First-principles data

(110)-oriented CaInAlS4 surface (space group Cmcm), InAl termination above S by r2SCAN meta-GGA → shift of the outer In atoms toward the vacuum, relative to the slab midplane -0.73 Å, shift of the outer Al atoms toward the vacuum, relative to the slab midplane -0.61 Å
(001)-oriented Nb2O5 surface (space group C2), O termination above Nb, from the bulk band edges by HSE06 hybrid DFT → ionisation energy 9.72 eV [measured: Nb2O5 (phase not stated): ionisation energy 7.79 eV]
Zr3Zn3N (space group Fd-3m), Si in dilute solid solution by r2SCAN meta-GGA (remark: it replaces Zn; with a chemical potential of -0.44 eV for the replaced atom) → E_sol relative to the pure solute element -0.93 eV
cubic Zr3N4 by r2SCAN meta-GGA → volume 11.1 Å³/atom [measured: volume 10.94 Å³/atom (diffraction)]
(010)-oriented BaAg2CuV2O8 surface (space group P-1), O termination above O, Ag and AgVO by r2SCAN meta-GGA → filled surface-state position with respect to the VB maximum 0.24 eV, mean in-plane tensile surface stress 1.0 N/m
(10-11)-oriented MgZnMnF6 surface (space group P-31c), F termination above F and Zn, from the bulk band edges by r2SCAN+U → CBM depth below vacuum 2.60 eV
α-Al2O3, Si_Al-La_Al associate by HSE06 hybrid DFT → complex binding energy for EF at the VBM (isolated defects minus complex) -0.37 eV, complex binding energy for EF at midgap (isolated defects minus complex) 0.23 eV, complex binding energy for neutral pair from neutral constituents (isolated defects minus complex) 0.38 eV
Sr2SnS4 (space group Ama2), Sn_Sr center, 4b (0.25, 0.19, 0.46) by HSE06 hybrid DFT (remark: further charges may be stable) → transition level ε(0/2+) measured from the VBM 0.91 eV, transition level ε(0/2+) measured down from the CBM 2.70 eV